Simulation summary

* PdCaGeSi2 (space group I4mm): AM05 (remark: doubtful: it includes the strain energy of another functional's geometry) formation energy -0.55 eV/atom
* intermetallic CoRh (space group Amm2), on the lattice of FeCo: r²SCAN (remark: doubtful: it relaxed to a cell whose proportions differ from the given one's by over 8%; without LO-TO splitting) ω_max(Γ) 328 cm^-1
* monoclinic zirconium dioxide, -2.4% uniaxial strain along [010]: r²SCAN mean atomic volume 11.8 Å³/atom; vs lab value: unstrained ZrO2 (P21/c): volume = 11.73 Å³/atom (298 K, diffraction)
* potassium palladium sulfide K2PdS2 (space group Cmc21): r²SCAN formation energy -1.08 eV/atom
* Ag2BaSiSe4 (space group I-42m), +0.5% biaxial strain in the (001) plane: HSE06 softest optical mode frequency at q = 0 (negative if unstable) 16.35 cm^-1
* Ta2NbSi2 (space group P4/mbm): PBEsol softest optical mode frequency at q = 0 (negative if unstable) 66.61 cm^-1
* ordered Ba0.5Ca0.5Te (space group R3m), on the lattice of BaSrTe2: PBEsol (remark: without LO-TO splitting) ω_max(Γ) 178 cm^-1
* ellisite (Tl3AsS3): HSE06 theoretical energy gap 1.73 eV
* barium zinc oxide Ba3ZnO (space group Pm-3m), on the lattice of Ca3ZnO: HSE06 theoretical energy gap 0.00 eV
* titanium tin oxide TiSnO4 (space group I-4m2): PBEsol G_H 45.99 GPa, Young's modulus (Voigt–Reuss–Hill average) 127.0 GPa, maximum phonon frequency at Γ (simulation cell) 785.0 cm^-1, energy of mixing ΔE_mix (reference states: TiO2 and SnO2, both in space group I41/amd) 39.02 meV atom⁻¹, Poisson's ratio ν_H in the Hill approximation 0.381, speed of sound (longitudinal, polycrystalline) 6.893 km s⁻¹
* chalcopyrite zinc germanium arsenide, -3% uniaxial strain along [100]: HSE06 lattice constant c 11.33 angstrom, mass density 5.304 g/cm³, average nearest-neighbour interatomic distance 2.441 angstrom, min. Zn–1NN distance 2.456 angstrom, longest Zn bond length in the first coordination shell 2.458 angstrom, ⟨ε_⊥⟩ 0.971 %; vs lab value: unstrained ZnGeAs2 (chalcopyrite, I-42d): a = 5.67, c = 11.14 Å, density = 5.325 g/cm³ (298 K, X-ray)
* Cu2ZnGeTe2Se2 (space group P1): B3LYP theoretical lowest direct bandgap 1.143 eV
* strontium magnesium lead telluride Sr2MgPbTe4 (space group P2/m): PBEsol (remark: without LO-TO splitting) ω_max(Γ) 178 cm^-1
* Cd3ZnSTe3 (space group R3m): Stillinger-Weber (force field) (remark: without LO-TO splitting) ω_max(Γ) 341 cm^-1
* HgZn2Se3 (space group C2): PBEsol polycrystalline shear wave velocity 1.875 km s⁻¹, Debye temperature derived from elastic moduli 222.8 K
* GaSb2O4Br (space group P4/mmm): HSE06 photon energy at which the absorption coefficient reaches 10 μm⁻¹ 3.831 eV, reflectivity R(λ = 589 nm) 17.36 %, refractive index at 589 nm 2.429, imaginary part of the refractive index at 589 nm 0.000, refractive index at 193 nm 2.784, imaginary part of the refractive index at 193 nm 2.074